Computed values

## AlBiS₂ in #13
PET-OMat-S (machine-learned potential) results
volume per atom: 22 Å³ per atom

## Na₂CaHfTe₄ in #10, at 4 GPa
HSE results
volume per atom: 28 Å³ per atom

## tetragonal PbTiO₃ in #99, under uniaxial strain of -2% in the [100] direction
r²SCAN results
volume per atom: 13 Å³ per atom
observed: unstrained PbTiO3 (P4mm): volume 12.63 Å³/atom (diffraction)

## ZrTa3C4 in Pm-3m
OFR2 results
volume per atom: 11 Å³ per atom

## Hf2Pd3Ag in P4mm, +0.5% uniaxial strain along [001]
HSE results
volume per atom: 17 Å³ per atom

## Mg4SiGeO8 in I-4
SevenNet-0 (machine-learned potential) results
volume per atom: 12 Å³ per atom

## KAgF₂ in #166
r²SCAN results
volume per atom: 21 Å³ per atom

## SiSn in #186, at 4 GPa
LDA results
volume per atom: 25 Å³ per atom

## K2RbLaI6 in R3
GGA-PBEsol results
volume per atom: 50 Å³ per atom

## LaScCu₂ in #123
r²SCAN results
volume per atom: 20 Å³ per atom

## SrLaAsS in R3m
r2SCAN+SOC results
volume per atom: 29 Å³ per atom

## InAlN2 in P3m1, +1.5% uniaxial strain along [0001]
GGA-PBEsol results
volume per atom: 13 Å³ per atom